When thortveitite (Sc2Si2O7) [C2/m] (-2.4% biaxial strain parallel to (001)) is calculated with GGA-PBEsol, the V/N is 11.2 Å^3/atom. In the lab, unstrained Sc2Si2O7 (C2/m) shows a volume of 11.47 Å³/atom (diffraction).
When Ag2GaBSe3S [P1] is calculated with LDA, the V/N is 20.0 Å^3/atom.
When sodium lithium zirconium selenide (NaLiZrSe3) [C2/m] (+0.8% biaxial strain parallel to (001)) is calculated with GGA-PBEsol, the V/N is 22.0 Å^3/atom.
When 10H-SiC [P3m1] (-0.5% uniaxial strain along [0001]) is calculated with GFN1-xTB (tight binding), the V/N is 11.3 Å^3/atom. Measurements on unstrained SiC (P3m1) find a volume of 10.34 Å³/atom (diffraction).